rev-vdW-DF2 gives a (100) slab of NiCoBaP$_2$ (~8 Å thick, outermost Ba replaced by Sr) a theoretical bandgap energy of 0.00 eV. HSE06 gives Ni$_2$Ru$_3$Fe$_3$Co$_8$ (No. 42) a theoretical bandgap energy of 0.00 eV. HSE06 gives GeSiS$_3$ (No. 14) a theoretical bandgap energy of 2.91 eV. HISS gives Cr$_4$Mo$_3$(110) surface (No. 139) (4.2 Å thick layer) a theoretical bandgap energy of 0.00 eV. HSE06 gives Al$_5$NiPd$_4$(110) surface (No. 123) (8.5 Å thick layer) a theoretical bandgap energy of 0.00 eV. BEEF-vdW predicts that Cs3Ag2Cl3Br2 (I4/mmm) has a theoretical bandgap energy of 1.96 eV. HSE06 gives YGeS (No. 139) a theoretical bandgap energy of 0.00 eV. GW (G0W0@PBEsol) gives K2PbSnGeSe4 (No. 8) a theoretical bandgap energy of 1.31 eV. HSE06 predicts that ordered Zr$_{0.5}$Ti$_{0.5}$O$_2$ (No. 26) has a theoretical bandgap energy of 4.41 eV. In experiments on Zr0.5Ti0.5O2 (alloy, Pbcn), the band gap is 3.65 eV (diffuse reflectance at room temperature). HSE06 predicts that BiAgOSe(101) surface (No. 129) (11.0 Å thick layer) has a theoretical bandgap energy of 0.99 eV. In the lab, bulk BiAgOSe (P4/nmm) shows a band gap of 0.95 eV (powder, diffuse reflectance). LAK gives CsKLaBiSe4 (P2/m) a theoretical bandgap energy of 2.18 eV. HSE06 predicts that Cu$_2$Pd$_5$Sb (No. 139) has a theoretical bandgap energy of 0.00 eV. HISS+SOC gives RhNb$_5$ (No. 10) a theoretical bandgap energy of 0.00 eV. vdW-DF-C09 gives a (001) slab of CoFe$_2$ (approx. thickness: 12 Å, orientation: {110} (parent cubic basis), substitution: Ru for outermost Fe) a theoretical bandgap energy of 0.00 eV. HSE12s predicts that a 2D slab of TiZrHf$_2$Se$_8$ (No. 12) (2 monolayers) has a theoretical bandgap energy of 0.82 eV. HSEsol+SOC predicts that TiHfSi(100) surface (No. 129) (11.2 Å thick layer) has a theoretical bandgap energy of 0.00 eV. HSE12 gives a sheet of ZrSnTe4 (Cmc21) (2 layers) a theoretical bandgap energy of 1.10 eV. HSE06 gives CrMo2C2 (C2/m) a theoretical bandgap energy of 0.00 eV. WC predicts that ScRh2Sn (P4/mmm) has a theoretical bandgap energy of 0.00 eV. r2SCAN gives the (100) surface of Fr2HgF2Cl2 (I4/mmm) (9.9 Å film) a theoretical bandgap energy of 2.84 eV. HISS+SOC predicts that Mo$_4$W$_3$Nb$_2$(0001) surface (No. 164) (16.6 Å thick layer) has a theoretical bandgap energy of 0.00 eV. HISS gives BiInO$_4$(010) surface (No. 65) (10.6 Å thick layer) a theoretical bandgap energy of 1.88 eV. HSE06 predicts that Pd3C (R-3c) has a theoretical bandgap energy of 0.00 eV. HSE06 predicts that the (100) surface of CaRuCuSi2 (I-4m2) (11.9 Å film) has a theoretical bandgap energy of 0.00 eV. r2SCAN50 predicts that SrMg2AsP (Cmmm) has a theoretical bandgap energy of 3.03 eV. HISS predicts that Pd3NiCu2 (P4/mmm) has a theoretical bandgap energy of 0.00 eV. HSE06 predicts that Ba3La4O9 (R3) has a theoretical bandgap energy of 4.43 eV. GW (G0W0@r2SCAN) predicts that Ga$_3$In$_3$P$_2$As$_4$ (No. 21) has a theoretical bandgap energy of 1.05 eV. PBEsol+DMFT predicts that the (10-10) surface of CoNiGe (P-62m) (5.7 Å film) has a theoretical bandgap energy of 0.00 eV. HSE06 gives SrGe$_2$Br$_6$ (No. 12) a theoretical bandgap energy of 3.30 eV. r2SCAN+rVV10 predicts that the (110) surface of Mn2FeSn (F-43m) (6.3 Å film) has a theoretical bandgap energy of 0.00 eV. HISS+SOC gives Cu$_2$Y$_2$Mg$_3$ (No. 65) (remark: doubtful: it relaxed to a cell whose proportions differ from the given one's by over 8%) a theoretical bandgap energy of 0.00 eV.